DFT results

At the revPBE+D3(BJ) level, monoclinic Na2CO3 (remark: doubtful) shows a hole effective mass mh* harmonically averaged over directions of 3.024 m_e.
At the DFT (LDA) level, In3GaSe4 (space group P3m1, trigonal) (-1% axial strain in the [11-20] direction) (remark: doubtful: the gap is so narrow that the bands may be inverted) shows a hole effective mass mh* harmonically averaged over directions of 0.081 m_e.
According to DFT-r2SCAN, Mg2SeTe (space group R3m) (remark: doubtful) has a hole effective mass mh* harmonically averaged over directions of 0.490 m_e.
According to rVV10, CSi2O6 (space group C2, monoclinic) has a hole effective mass mh* harmonically averaged over directions of 2.942 m_e.
According to PBE+D4, InAl3N4 (space group P3m1, trigonal) (P = 2 GPa) has a hole effective mass mh* harmonically averaged over directions of 0.716 m_e.
According to DFT (LDA), Hf4ZrTiSi2O16 (space group P-4m2, tetragonal) has a hole effective mass mh* harmonically averaged over directions of 5.927 m_e.
At the mBJ level, Al2O3 (space group R-3, rhombohedral) (-4.5% (0001) biaxial strain) (remark: doubtful) shows a hole effective mass mh* harmonically averaged over directions of 1.574 m_e.
At the PBEsol+D3(BJ) level, InGa2AlO6 (space group Cm, monoclinic) shows a hole effective mass mh* harmonically averaged over directions of 2.815 m_e.
At the DFT-PBEsol level, K3NaS2O8 (space group P-3m1) (remark: doubtful) shows a hole effective mass mh* harmonically averaged over directions of 5.206 m_e.
In the lab, GeS (Pnma) shows a hole mass of 1.59 m_e (orthorhombic layered, along b, 77 K, ARPES). At the DFT (LDA) level, orthorhombic GeS (space group Pnma, orthorhombic) shows a hole effective mass mh* harmonically averaged over directions of 0.325 m_e.
At the DFT-PBEsol level, Hf2ZrTiO8 (space group Pm, monoclinic) (-2.4% axial strain in the [001] direction) (remark: doubtful) shows a hole effective mass mh* harmonically averaged over directions of 1.344 m_e.
According to DFT-PBEsol, Li2SnWO6 (space group R3) has a hole effective mass mh* harmonically averaged over directions of 2.323 m_e.
At the DFT (LDA) level, ZnTiTeO6 (space group Cm, monoclinic) shows a hole effective mass mh* harmonically averaged over directions of 1.463 m_e.
According to DFT-PBEsol, Pb3Zn3SSe5 (space group P3m1, trigonal) (remark: doubtful: the gap is so narrow that the bands may be inverted) has a hole effective mass mh* harmonically averaged over directions of 1.089 m_e.
At the DFT-PBEsol level, an ultrathin sheet of Al2SeS (remark: doubtful) shows a hole effective mass mh* harmonically averaged over directions of 2.146 m_e.
At the PBEsol+D3(BJ) level, an ultrathin sheet of InGaSSe (uniaxial ε = -1% along the shortest lattice translation) shows a hole effective mass mh* harmonically averaged over directions of 0.267 m_e, a strain energy Es of 0.626 meV/atom and a 2D uniaxial stress σ (positive in tension) of -0.662 N/m.
According to DFT-r2SCAN, InGaO3 (space group Cm) (+2% uniaxial strain along [010]) has a hole effective mass mh* harmonically averaged over directions of 1.813 m_e.
According to DFT-PBEsol, YGe2NbO8 (space group I-4, tetragonal) (-1% axial strain in the [100] direction) (remark: doubtful) has a hole effective mass mh* harmonically averaged over directions of 1.431 m_e.
At the DFT-PBEsol level, YAg2AlH8 (space group I-4) shows a hole effective mass mh* harmonically averaged over directions of 0.798 m_e.
At the revTPSS level, GaTaC2 (space group P63mc, hexagonal) shows a hole effective mass mh* harmonically averaged over directions of 2.815 m_e.
At the rev-vdW-DF2 level, Sn2OF2 (space group C2/m) shows a hole effective mass mh* harmonically averaged over directions of 0.696 m_e.
According to DFT-r2SCAN, CsAu3S2 (space group P-3m1) has a hole effective mass mh* harmonically averaged over directions of 0.592 m_e.
At the r²SCAN+D3(BJ) level, K2SrH2Br2 (space group P4/mmm) (on the lattice of K2CaH2Br2) shows a hole effective mass mh* harmonically averaged over directions of 1.054 m_e.
According to vdW-DF-C09, SrCaSn2O6 (space group I-42m) (remark: doubtful) has a hole effective mass mh* harmonically averaged over directions of 1.530 m_e.
According to DFT-PBEsol, Mg3Zn2CdS3Se3 (space group P31m, trigonal) (-1.2% axial strain in the [0001] direction) has a hole effective mass mh* harmonically averaged over directions of 0.343 m_e, a strain energy Es of 0.687 meV/atom and a longitudinal stress in uniaxial tension (+) or compression (−) of -0.775 GPa.
At the PBEsol+D3(BJ) level, MgCd2Te3 (space group Imm2, orthorhombic) shows a hole effective mass mh* harmonically averaged over directions of 0.232 m_e.
At the DFT-r2SCAN level, BiAlO3 (space group R3m) (+3% biaxial strain in the (0001) plane) shows a hole effective mass mh* harmonically averaged over directions of 1.400 m_e, a strain energy Es of 22.06 meV/atom and a mean biaxial stress (tension positive) of 10.35 GPa.
At the r²SCAN+rVV10 level, NaSb (space group P21/c, monoclinic) shows a hole effective mass mh* harmonically averaged over directions of 0.683 m_e.
According to DFT-PBE, Y2Al3BN6 (space group P3m1) (on the lattice of In2Al3BN6) has a hole effective mass mh* harmonically averaged over directions of 0.923 m_e.
According to LDA+SOC, Al4PAs3 (space group Amm2, orthorhombic) has a hole effective mass mh* harmonically averaged over directions of 0.241 m_e.
At the DFT-PBE level, HfZr3O8 (space group R-3m, rhombohedral) shows a hole effective mass mh* harmonically averaged over directions of 0.716 m_e.
At the DFT (LDA) level, B4N3P (space group R-3m) (+4.5% shear strain between [1-100] and [11-20]) (remark: doubtful) shows a hole effective mass mh* harmonically averaged over directions of 1.028 m_e.